Simulation summary

Crystal; Symmetry; System; Method; Result; experiment
Sc₄HfCd; P4/mmm, #123; -; vdW-DF2; DOS near EF (about ±0.2 eV) 1.637 states/eV per atom; -
Cu₂HgSnSe₃Te; Cm, #8; -0.5% biaxial strain in the (010) plane; PBEsol; "DOS near EF (about ±0.2 eV) 0.089 states/eV per atom; ΔE vs. the undeformed cell 0.377 meV per atom; average in-plane stress (tensile positive) -0.467 GPa"; -
TaTiW₃; I4mm, #107; -; r2SCAN; "DOS near EF (about ±0.2 eV) 0.881 states/eV per atom; direction-averaged Drude plasma frequency 6.421 eV; ħω_p,ab 6.944 eV; bulk resistivity × MFP, directional mean 6.981 10⁻¹⁶ Ω m²; ρλ perpendicular to the c-axis 5.962 10⁻¹⁶ Ω m²; c-axis resistivity–mean free path product 10.61 10⁻¹⁶ Ω m²"; -
Ta₃Si; I4/mmm, #139; on the lattice of Zr3Si; WC; "DOS near EF (about ±0.2 eV) 1.379 states/eV per atom; ⟨vF⟩ 2.219 10⁵ m/s"; -
Mo4GaGeC2; P-6m2; -; r2SCAN; DOS near EF (about ±0.2 eV) 0.501 states/eV per atom; -
ScPt₂Zn₃; P6/mmm, #191; -; LDA; DOS near EF (about ±0.2 eV) 0.530 states/eV per atom; -
VNi; P2₁/m, #11; -; LDA; "DOS near EF (about ±0.2 eV) 1.242 states/eV per atom; ⟨vF⟩ 2.494 10⁵ m/s"; -
AuMgBi; P3m1, #156; -; r2SCAN; "DOS near EF (about ±0.2 eV) 0.373 states/eV per atom; ⟨vF⟩ 8.786 10⁵ m/s; C11 67.31 GPa; C12 31.00 GPa; C13 34.46 GPa; C33 35.21 GPa"; -
AgAlGe; F-43m; -; AM05; "DOS near EF (about ±0.2 eV) 0.232 states/eV per atom; ⟨vF⟩ 8.324 10⁵ m/s"; -
Pt2Ni2CuRu3; Fmmm; +1% biaxial strain in the (001) plane; HSE06; "DOS near EF (about ±0.2 eV) 0.813 states/eV per atom; ΔE vs. the undeformed cell 2.610 meV per atom; average in-plane stress (tensile positive) 3.137 GPa"; -
Ti₂Rh₂Co₃Ni; Fmmm, #69; -; r2SCAN; DOS near EF (about ±0.2 eV) 0.897 states/eV per atom; -
La₂Ni₂Al; Immm, #71; -; PBEsol+SOC; DOS near EF (about ±0.2 eV) 0.794 states/eV per atom; -
MgCuAl; Imma, #74; -; WC; DOS near EF (about ±0.2 eV) 0.247 states/eV per atom; -
Mg₂TaPt₃; P4/mmm, #123; -; r2SCAN+SOC; DOS near EF (about ±0.2 eV) 0.407 states/eV per atom; -
Nb₃Ru; P4/mmm, #123; -; r2SCAN; "DOS near EF (about ±0.2 eV) 0.513 states/eV per atom; ⟨vF⟩ 5.809 10⁵ m/s; direction-averaged Drude plasma frequency 6.030 eV; ħω_p,ab 6.160 eV; c-axis unscreened plasma energy 5.762 eV; bulk resistivity × MFP, directional mean 9.951 10⁻¹⁶ Ω m²"; -
Ta₂NbWRu₂; Cmmm, #65; -; mBEEF; DOS near EF (about ±0.2 eV) 0.662 states/eV per atom; -
RuAl5; P-62m; -; r2SCAN+rVV10; DOS near EF (about ±0.2 eV) 0.398 states/eV per atom; -
Nb₂Ti₃Ir; R3̄m, #166; -; PBEsol; "DOS near EF (about ±0.2 eV) 0.966 states/eV per atom; modulus of rigidity (Hill average) 71.98 GPa; modulus of elasticity (Hill average) 190.6 GPa; C11 257.4 GPa; C12 103.3 GPa; C13 155.3 GPa"; -
TiSnTe₄; P3m1, #156; +1.5% biaxial strain in the (0001) plane; r2SCAN+SOC; DOS near EF (about ±0.2 eV) 0.437 states/eV per atom; -
Sc3SeP2; Immm; -; LDA; DOS near EF (about ±0.2 eV) 0.284 states/eV per atom; -
PbSi4C; Imm2; -1.2% uniaxial strain along [010]; PBEsol; "DOS near EF (about ±0.2 eV) 0.284 states/eV per atom; ΔE vs. the undeformed cell 1.106 meV per atom; uniaxial stress (tension positive) -1.463 GPa"; -
Mo₄Pt₃Ir; Cmm2, #35; -; r2SCAN+rVV10; DOS near EF (about ±0.2 eV) 0.505 states/eV per atom; -
Ru₇Rh; Fmm2, #42; -; HSE06; DOS near EF (about ±0.2 eV) 0.664 states/eV per atom; -
scandium digermanide (ScGe₂); Cmcm, #63; +3.6% uniaxial strain along [001], other dimensions held; LDA (VWN); DOS near EF (about ±0.2 eV) 0.415 states/eV per atom; -
WMoNiAl; F4̄3m, #216; -; HISS; "DOS near EF (about ±0.2 eV) 0.585 states/eV per atom; ⟨vF⟩ 4.035 10⁵ m/s"; -
ZrAu₂Ga; I4/mmm, #139; -; PBEsol; "DOS near EF (about ±0.2 eV) 0.442 states/eV per atom; ⟨vF⟩ 6.008 10⁵ m/s; modulus of rigidity (Hill average) 25.26 GPa; modulus of elasticity (Hill average) 71.57 GPa; C11 167.7 GPa; C12 121.5 GPa"; -
ZrTi2Ru3; P4/mmm; -; r2SCAN+SOC; DOS near EF (about ±0.2 eV) 0.244 states/eV per atom; -
CaScS₂; P6₃/mmc, #194; -; HSE06; DOS near EF (about ±0.2 eV) 0.364 states/eV per atom; -
LaLuZrGa₂; I4̄m2, #119; at 8 GPa; AM05; DOS near EF (about ±0.2 eV) 0.959 states/eV per atom; -
Ca₂MgAl₃; R3̄m, #166; -; r2SCAN; "DOS near EF (about ±0.2 eV) 0.507 states/eV per atom; direction-averaged Drude plasma frequency 5.798 eV; ħω_p,ab 6.251 eV; c-axis unscreened plasma energy 4.765 eV; bulk resistivity × MFP, directional mean 11.75 10⁻¹⁶ Ω m²; ρλ perpendicular to the c-axis 10.52 10⁻¹⁶ Ω m²"; -
Heusler NbCo₂Al; Fm3̄m, #225; -; WC; "DOS near EF (about ±0.2 eV) 0.313 states/eV per atom; ⟨vF⟩ 3.337 10⁵ m/s; degree of spin polarisation around EF 71.28 %; largest local magnetic moment (spin contribution) 1.020 Bohr magnetons"; ordered moment 0.67 μB (for Co)
W₃Fe₅; P4/mmm, #123; -; r2SCAN; "DOS near EF (about ±0.2 eV) 0.515 states/eV per atom; degree of spin polarisation around EF 14.99 %; largest local magnetic moment (spin contribution) 2.471 Bohr magnetons"; -